Calculated properties

[SevenNet-l3i5 (machine-learned potential)] CoPdBiAs (cobalt palladium bismuth arsenide) (space group Pmm2, #25) (remark: without LO-TO splitting): highest zone-center phonon frequency = 306 cm⁻¹
[DFT (PBEsol)] B6P (boron subphosphide) (space group R-3m, #166), under biaxial strain of -2% in the (10-10) plane: lattice constant c = 11.56 Å, density = 2.709 g/cm³, mean distance to the nearest neighbour = 1.740 Å, shortest distance from P to its first shell of neighbours = 1.886 Å, longest distance from P to its first shell of neighbours = 1.910 Å, strain normal to the (10-10) plane = 0.770 % [measured: unstrained B6P (R-3m): a = 5.989, c = 11.859 Å (powder X-ray diffraction); unstrained B6P (boron carbide type, R-3m): density = 2.597 g/cm³ (300 K, X-ray)]
[DFT (PBEsol)] K2Sb2Al2O7 (space group P-3m1, #164): calculated smallest direct gap = 3.549 eV
[PBE+D3(BJ)] CuSbS2 (copper antimony disulfide) (space group Pmn2_1, #31): density of states within about 0.2 eV of the Fermi level = 0.089 states/eV per atom
[DFT (PBEsol)] intermetallic AuPd3In4 (space group P3m1, #156): volume = 18.9 Å³ per atom
[DFT (PBEsol)] Sr2HfTiO6 (strontium hafnium titanium oxide) (space group I4/m, #87) (remark: doubtful): hole mass (harmonic mean over directions) = 1.825 m_e
[PET-OMAD-S (machine-learned potential)] Sn4Ge7Si (space group P3m1, #156), under biaxial strain of +1.6% in the (0001) plane: energy relative to the unstrained cell = 4.322 meV/atom, mean in-plane stress, positive in tension = 1.614 GPa
[DFT (PBE)] ordered WS0.5Se1.5 (space group P-3m1, #164): calculated smallest direct gap = 1.068 eV
[DFT (PBE)] Bi2LuAlO6 (bismuth lutetium aluminum oxide) (space group R3, #146): calculated band gap = 2.89 eV
[DFT (PBE)] intermetallic PtCuAl (space group Fmmm, #69): density = 9.828 g/cm³, mean distance to the nearest neighbour = 2.490 Å, lattice constant a = 5.458 Å, lattice constant b = 7.844 Å, lattice constant c = 9.017 Å, mean distance from the Pt site to its 9 nearest neighbours = 2.729 Å
[SevenNet-0 (machine-learned potential)] Cu4GeSiO8 (space group I-4, #82) (remark: doubtful: it relaxed to a cell whose proportions differ from the given one's by over 8%): shear modulus (Hill average) = 19.99 GPa, Young's modulus (Hill average) = 56.59 GPa, elastic constant C11 = 157.1 GPa, elastic constant C12 = 123.6 GPa, elastic constant C13 = 96.99 GPa, elastic constant C33 = 108.0 GPa
[r2SCAN meta-GGA] Ba2Bi2O5 (space group P21/c), +2.4% biaxial strain in the (001) plane: mean electron effective mass = 0.55 electron masses
[PET-OMAD-S (machine-learned potential)] NaYAsBr (space group R3m, #160) (remark: without LO-TO splitting): highest zone-center phonon frequency = 207 cm⁻¹
[GFN1-xTB (tight binding)] AlB7N8 (space group Imm2, #44) (remark: doubtful: it relaxed to a cell whose proportions differ from the given one's by over 8%): hole mass (harmonic mean over directions) = 1.526 m_e
[r2SCAN+D3(BJ)] Ga3AlN4 (space group P-43m): calculated band gap = 2.81 eV [measured: Ga3AlN4 (alloy, P63mc): band gap = 3.95 eV (film, 106 nm, 300 K, spectroscopic ellipsometry)]
[DFT (PBE)] MgZn4SeTe4 (space group Imm2, #44), ε = +2.4% along [001], all other strain components zero: mean distance to the nearest neighbour = 2.667 Å, shortest distance from Mg to its first shell of neighbours = 2.808 Å, longest distance from Mg to its first shell of neighbours = 2.811 Å
[DFT (PBEsol)] ScNaF4 (space group R-3m): volume = 12.1 Å³ per atom [measured: ScNaF4 (P31): volume = 12.50 Å³/atom (293 K, diffraction)]
[PBE+D3(BJ)] BAl5P6 (space group Cm, #8): hole mass (harmonic mean over directions) = 0.409 m_e
[DFT (PBE)] rutile tungsten dioxide: density of states within about 0.2 eV of the Fermi level = 0.253 states/eV per atom
[HSE06@PBE] ZrSnS4 (zirconium tin sulfide), 2D slab: electron affinity = 6.00 eV
[DFT (PBEsol)] KAsO2 (potassium arsenite) (space group Pbcm, #57), under biaxial strain of +2% in the (100) plane: calculated band gap = 3.75 eV
[r2SCAN meta-GGA] EuH2 (europium(II) hydride) (space group Fm-3m, #225) (remark: doubtful: it includes the strain energy of another functional's geometry): energy relative to the Pnma structure = 24.21 meV/atom
[PET-OMat-S (machine-learned potential)] Ni2ZnSi (space group Fm-3m): volume = 11.5 Å³ per atom
[rSCAN] ordered Na0.5Li0.5S (space group P3m1, #156), under biaxial strain of +1.5% in the (0001) plane: mean electron effective mass = 0.59 electron masses